Compound  Symmetry  System  Method  Calculated VBM–CBM gap [eV]  experiment
monoclinic Ge1 Ni2 Pt1 Si4  P2/m  -  LDA  0.00  -
Ga5AlN5P  Cm  +0.5% uniaxial strain along [010]  PBE  0.00  -
trigonal B1 P2 Sb1  P3m1  at 4.5 GPa  rev-vdW-DF2  0.00  -
B2 MnZn  -  +1.6% biaxial strain in the (001) plane, other dimensions held  optB88-vdW  0.00  -
GeSi2C3  P3m1  on the lattice of SnSi2C3  HSE06+D3(BJ)  2.24  -
InGaN2  P3m1  at 3 GPa  PBE0@PBE  2.08  In0.5Ga0.5N (alloy, wurtzite, P63mc): band gap 1.75 eV (film, 295 K, optical absorption)
hexagonal Fe₂CoNi intermetallic  P6̄m2  +2% biaxial strain in the (11-20) plane  PBE  0.00  -
cadmium tin oxide (CdSn₃O₄)  -  two-dimensional structure  r²SCAN  1.72  -
SnSi4Ge5  Cm  -1.5% uniaxial strain along [010]  PBE  0.28  -
MgSn3Cd2O6  P4mm  at 3 GPa  r²SCAN+rVV10  0.27  -
YScInN3  Imm2  -  LDA  1.11  -
rhombohedral B6 C6 Ce1 Lu1  R3m  -  PBE+D3  0.00  -